compound	symmetry	case	theory	remark	result	experiment
WO3	P-421m, #113	-2.25% biaxial strain in the (100) plane	HISS	-	calculated smallest direct gap 3.541 eV; energy relative to the unstrained cell 3.946 meV/atom; mean in-plane stress, positive in tension -3.645 GPa	unstrained WO3 (P21/c): smallest direct gap = 3.5 eV (direct optical gap, photoelectrochemical)
TiO2(B)	C2/m	+1.5% uniaxial strain along [001], other dimensions held	MVS	-	calculated smallest direct gap 3.478 eV	unstrained TiO2 (anatase, I41/amd): smallest direct gap = 3.5 eV
SnRaLiNaSe4	I-4, #82	+1.2% uniaxial strain along [001]	AM05+SOC	-	calculated smallest direct gap 1.923 eV	-
SrCa5Te6	C2/m	-	TASK	-	calculated smallest direct gap 3.494 eV	-
ordered CaS0.5Se0.5	P4/mmm, #123	-1.5% biaxial strain in the (001) plane	HSE06	-	calculated smallest direct gap 3.152 eV	-
AgCs2I	P4/mmm, #123	-	RS-DDH	-	calculated smallest direct gap 2.387 eV	-
Ti2CN4	P-3m1, #164	-	HSE06	-	calculated smallest direct gap 2.632 eV	-
RbKCu2Se2	P-3m1	-	revM11	-	calculated smallest direct gap 5.950 eV	-
scheelite-type YVO4	I41/a	-	HSE06	-	calculated smallest direct gap 4.533 eV	YVO4 (I41/amd): optical gap = 4.0 eV (approximate absorption edge)
ordered Cs0.5Rb0.5CdP	P4mm, #99	+0.8% biaxial strain in the (001) plane	PBEsol	-	calculated smallest direct gap 0.507 eV	-
Bi2Ca2SrBaO	I4mm, #107	-	MS2	-	calculated smallest direct gap 0.609 eV	-
Ca3Sb2S4Te2	R-3m, #166	+1.5% biaxial strain in the (0001) plane	HSE06+D3(BJ)	-	calculated smallest direct gap 1.237 eV; energy relative to the unstrained cell 3.624 meV/atom; mean in-plane stress, positive in tension 1.535 GPa	-
LiLuC2O6	R-3	+2.4% uniaxial strain along [0001], other dimensions held	rMS-RPBEl	-	calculated smallest direct gap 5.372 eV	-
PbO	I4/m, #87	-	HISS	-	calculated smallest direct gap 2.711 eV	PbO (P4/nmm): smallest direct gap = 2.84 eV (300 K, optical absorption)
ordered In0.25Ga0.75P0.25Sb0.75	P3m1, #156	-3% uniaxial strain along [1-100]	HSE06	doubtful	calculated smallest direct gap 0.336 eV	-
Al2CdS4	P-42m, #111	-	LDA (VWN)	-	calculated smallest direct gap 2.223 eV	Al2CdS4 (I-4): band gap = 3.82 eV (single crystal, 295 K, transmittance and reflectance)